Compound, Space group, System, Method, Result, expt.
Fe4Co8Al3P, "Pm-3m, No. 221", -, r²SCAN, heat of formation -0.39 eV per atom, -
KTcO(AsO4), C2/c, -, r²SCAN, density ρ 4.56 g/cm3; signed distance to the hull of all other phases (positive above) 51 meV/atom; atomization energy per atom 4.68 eV per atom, -
GaAlTe2, Cmc21, -, r²SCANh, calculated VBM–CBM gap 2.43 eV, -
MnTiN, "P4/mmm, No. 123", -, r²SCAN, highest magnetic moment on any atom 3.90 Bohr magnetons; volume magnetization μ_0M 0.00 T; abs(P(E_F)) 0.00 %; energetic preference for ferromagnetism over the lowest-lying alternative ordering -181 meV per magnetic atom, -
CuNb2Br2F12, P-1, (01-1) surface, r²SCAN+rVV10, surface energy 0.16 J/m², -
Zr4Fe4Ge7, "I4/mmm, No. 139", -, r²SCAN, density ρ 7.73 g/cm3; signed distance to the hull of all other phases (positive above) 0 meV/atom; atomization energy per atom 5.08 eV per atom; total DOS at the Fermi energy 0.45 per eV per atom, -
BNO4, "P21, No. 4", -, r²SCAN+rVV10, shear modulus 7 GPa; Young modulus 17 GPa, -
CuFeO2, "R-3, No. 148", -, r²SCAN+U, highest magnetic moment on any atom 3.76 Bohr magnetons; volume magnetization μ_0M 0.00 T; energetic preference for ferromagnetism over the lowest-lying alternative ordering -173 meV per magnetic atom, "CuFeO2 (delafossite, rhombohedral, R-3m): saturation moment per atom 1.25 μB (powder, in a saturating field, 8 K, pulsed-field magnetization); CuFeO2 (R-3m): ordered moment 4.4 μB (for Fe, by neutron diffraction)"
Ga3VO7, "R3m, No. 160", -, r²SCAN, cell volume per atom 11.9 Å³ per atom, -
ThC, "P3m1, No. 156", -, r²SCAN, heat of formation -0.38 eV per atom, ThC (Fm-3m): formation enthalpy -125.6 kJ/mol (298 K)
hexagonal CdTe, -, -, HSE06 with spin-orbit coupling, calculated VBM–CBM gap 1.30 eV, "CdTe (P63mc): band gap 1.47 eV (film, UV-Vis absorption)"
HfFeCu2, "P-1, No. 2", -, r²SCAN, density ρ 10.96 g/cm3; signed distance to the hull of all other phases (positive above) 48 meV/atom; atomization energy per atom 4.85 eV per atom; total DOS at the Fermi energy 0.56 per eV per atom, -
Ba2Sc2Te5, "Pnma, No. 62", -, r²SCAN, heat of formation -1.71 eV per atom, -
AuBr, P42/ncm, no spin, r²SCAN+rVV10, calculated E_g (direct) 1.79 eV, -
ZnIn2Sb2Te, "P3m1, No. 156", -, r²SCAN+rVV10, density ρ 5.65 g/cm3; signed distance to the hull of all other phases (positive above) 104 meV/atom; atomization energy per atom 2.72 eV per atom; total DOS at the Fermi energy 0.08 per eV per atom, -
NiW2O7, "P1, No. 1", -, r²SCAN+U+rVV10, cell volume per atom 12.9 Å³ per atom, -
Co2ClF3, "P2/m, No. 10", -, r²SCAN+U+rVV10, density ρ 4.36 g/cm3; signed distance to the hull of all other phases (positive above) 33 meV/atom, -
ScV2Ge, "Cmcm, No. 63", -, r²SCAN, heat of formation -0.48 eV per atom, -
Ti7Ge, "Fm-3m, No. 225", -, r²SCAN, density ρ 5.10 g/cm3; signed distance to the hull of all other phases (positive above) 123 meV/atom; atomization energy per atom 4.71 eV per atom; total DOS at the Fermi energy 1.39 per eV per atom, -
NiB3, Imma, -, r²SCAN, cell volume per atom 8.0 Å³ per atom, -
CoTiW2S6, Cmcm, -, r²SCAN+rVV10, heat of formation -0.95 eV per atom, -
VTe, "R-3m, No. 166", -, r²SCAN+rVV10, total magnetic moment per atom 0.00 μ_B/atom, -
LiCa6Ni3O12, "C2, No. 5", -, r²SCAN, highest magnetic moment on any atom 0.84 Bohr magnetons; volume magnetization μ_0M 0.05 T, -
La2FeS4, "Pnma, No. 62", -, r²SCAN+rVV10, heat of formation -1.89 eV per atom, -